Simulation summary

Crystal & Symmetry & System & observed & Theory & Remark & Result \\
\hline
RuB (ruthenium monoboride) & P-6m2 & - & - & r2SCAN meta-GGA & - & energy of formation -0.36 eV per atom \\
CsTe2S4 & P1 & - & - & r2SCAN meta-GGA & with spin-orbit coupling & energy above competing phases 45 meV/atom \\
Li2SiO3 (lithium metasilicate) & Cmc2_1 & - & formation enthalpy = -390 kcal/mol (298 K) & the RPA on formation and cohesion (on r²SCAN's orbitals) & - & formation energy by the RPA -2.79 eV per atom; cohesive energy by the RPA 5.24 eV per atom \\
α-iron(III) fluoride & - & - & - & HSE06 hybrid DFT & - & calculated least direct gap 5.46 eV \\
olivine MnFeSiO4 & - & couplings: orders-hse06, transition: Néel, kelvin: 300 & - & UppASD on a fit to orders in HSE06 & - & Néel temperature that the spin dynamics takes 64 K \\
AlSbO4 (aluminum antimonate) & Cmmm & - & - & r2SCAN meta-GGA & - & shear modulus 135 GPa; Young's modulus 337 GPa \\
ZrCuGa (10-12) surface & P6_3/mmc & - & - & r2SCAN meta-GGA & - & work function 3.92 eV \\
orthorhombic ZnSiN2 & Pna21 & - & - & HSE06 hybrid DFT & - & bulk modulus in HSE06 213.6 GPa; shear modulus in HSE06 128 GPa; Young's modulus in HSE06 320 GPa \\
NaWO3 & Pm-3m & - & volume = 11.41 Å³/atom (diffraction) & r2SCAN meta-GGA & - & volume 11.7 Å³ per atom \\
Ba2HfO4 & I4/mmm & - & - & HSE06 hybrid DFT & - & calculated least direct gap 5.05 eV; calculated band gap with spin-orbit coupling 4.85 eV \\
Cd2ZnTe2Se (0 1 0) surface & Cmc2_1 & - & - & r²SCAN+rVV10 & - & surface energy 0.38 J/m² \\
Li2CN2 (lithium cyanamide) & I4/mmm & (1 0 0) slab & - & r2SCAN meta-GGA & - & surface energy 0.42 J/m² \\